Hg3Ga4Se9 (P1) by r2SCAN+rVV10 => cell volume per atom 25.9 A^3/atom
rutile-type WO2, spin polarisation off by DFT (PBE) => cell volume per atom 11.2 A^3/atom [lab value: WO2 (P21/c): volume = 11.09 Å³/atom (diffraction)]
PbF3 (Cmme, orthorhombic) by r2SCAN+rVV10 => ΔHf -2.35 eV per atom
Cu2Na4S3 (C2/m, monoclinic), spin polarisation off by DFT (r2SCAN) => ΔHf -0.90 eV per atom
RbHg2F6 (P4/mmm) by DFT (r2SCAN) => net magnetic moment μ 0.00 Bohr magnetons per atom
K4WO4Te (Pm) by an optimally tuned hybrid (PBE-based) => optimally tuned αSR 41.9 %, position variance ⟨r²⟩ − ⟨r⟩² of the tuning Wannier function 3.32 Å²
In4PtY (Cmcm, orthorhombic) by DFT (r2SCAN) => bulk elastic modulus 83 GPa
Cs2LuInF6 (Fm-3m) by hybrid DFT (HSE06) => calculated minimum direct band gap 5.07 eV